Simulation summary

At the HSE06 hybrid DFT level, the lutetium gallium oxide LuGaO3 in #185 shows a calculated direct gap Eg^dir of 4.60 eV and a calculated electronic band gap Eg with SOC included of 4.56 eV. As measured, LiTe0.5S1.5 (P21/c) has a band gap of 1.95 eV (powder, diffuse reflectance). At the HSE06 hybrid DFT level, ordered LiTe0.5S1.5 in #14 shows a calculated direct gap Eg^dir of 1.84 eV and a calculated electronic band gap Eg with SOC included of 1.78 eV. At the HSE06 hybrid DFT level, ZnInAsTe in #29 shows a calculated direct gap Eg^dir of 1.22 eV and a calculated electronic band gap Eg with SOC included of 1.01 eV. At the HSE06 hybrid DFT level, Sc2(SeO3)3 in #176 shows a calculated direct gap Eg^dir of 5.83 eV and a calculated electronic band gap Eg with SOC included of 5.71 eV. At the HSE06 hybrid DFT level, the thallium calcium chloride TlCa2Cl5 in #63 shows a calculated direct gap Eg^dir of 5.79 eV. At the HSE06 hybrid DFT level, As4Se4 in P21/c shows a calculated direct gap Eg^dir of 2.40 eV. According to r²SCANh, CdInAsS in R3m has a calculated direct gap Eg^dir of 1.00 eV, a calculated electronic band gap Eg with SOC included of 0.88 eV, a density ρ of 5.17 g cm⁻³ and an E_compound − E_competing phases of 20 meV per atom. According to HSE06 hybrid DFT, Ba2Sc2O5 in Ima2 has a calculated direct gap Eg^dir of 4.21 eV and a calculated electronic band gap Eg with SOC included of 4.20 eV. According to HSE06+D3, the rubidium erbium mercury telluride RbErHgTe3 in #63 (remark: 4f levels left out) has a calculated direct gap Eg^dir of 1.60 eV and a calculated electronic band gap Eg with SOC included of 1.37 eV. At the HSE06 hybrid DFT level, the cesium sodium sulfide CsNaS in #129 shows a calculated direct gap Eg^dir of 3.73 eV. Measurements on La4Ti3O12 (R-3) find a band gap of 3.95 eV (powder, diffuse reflectance onset) and a band gap of 3.9 eV (powder, diffuse reflectance). At the HSEsol level, the lanthanum titanium oxide La4Ti3O12 in #148 shows a calculated direct gap Eg^dir of 4.60 eV, a calculated electronic band gap Eg with SOC included of 4.57 eV, a density ρ of 6.55 g cm⁻³ and an E_compound − E_competing phases of 7 meV per atom. According to HSE06 hybrid DFT, the calcium tantalum oxide CaTa2O6 in #162 has a calculated direct gap Eg^dir of 5.88 eV. According to HSE06 hybrid DFT, the rubidium yttrium zinc sulfide RbYZnS3 in #63 has a calculated direct gap Eg^dir of 3.75 eV. At the r²SCAN+rVV10 level, Ca2PbO4 in Pbam shows a calculated direct gap Eg^dir of 2.20 eV. According to HSE06 hybrid DFT, Ba2Zn2B6O13 in #2 has a calculated direct gap Eg^dir of 6.27 eV. As measured, SnO2 (P42/mnm) has a band gap of 3.6 eV (bulk). At the HSE06 hybrid DFT level, rutile SnO2 shows a calculated direct gap Eg^dir of 2.84 eV. Experimentally, CdSb2O6 (P-31m) has an optical gap of 3.48 eV (at an unstated temperature, from a diffuse-reflectance Tauc plot, on a powder). At the HSE06 hybrid DFT level, CdSb2O6 in P-31m shows a calculated direct gap Eg^dir of 3.79 eV and a calculated electronic band gap Eg with SOC included of 3.49 eV. At the HSE06 hybrid DFT level, HfZrO4 in P21/c shows a calculated direct gap Eg^dir of 5.42 eV, a density ρ of 7.29 g cm⁻³ and an E_compound − E_competing phases of 42 meV per atom. At the r2SCAN meta-GGA level, the thulium molybdenum oxide TmMoO4 in #15 (remark: 4f levels left out) shows a calculated direct gap Eg^dir of 0.22 eV. At the HSE06 hybrid DFT level, the terbium copper telluride TbCu3Te3 in #148 (remark: 4f levels left out) shows a calculated direct gap Eg^dir of 1.78 eV. According to HSEsol, the calcium niobium oxide CaNbO4 in #2 has a calculated direct gap Eg^dir of 4.82 eV, a calculated electronic band gap Eg with SOC included of 4.78 eV, a density ρ of 3.96 g cm⁻³ and an E_compound − E_competing phases of 58 meV per atom. Experiment gives Zn2GeO4 (R-3) a band gap of 4.68 eV. According to HSE06 hybrid DFT, tetragonal inverse spinel Zn2GeO4 has a calculated direct gap Eg^dir of 3.72 eV and a calculated electronic band gap Eg with SOC included of 3.70 eV. At the HSE06 hybrid DFT level, TiGeTe4 in #36 shows a calculated direct gap Eg^dir of 0.78 eV. Measurements on SrTiO3 (I4/mcm) find a band gap of 3.26 eV (perovskite, single crystal, 3 K, optical absorption). At the r2SCAN meta-GGA level, antiferrodistortive SrTiO3 shows a calculated direct gap Eg^dir of 2.31 eV.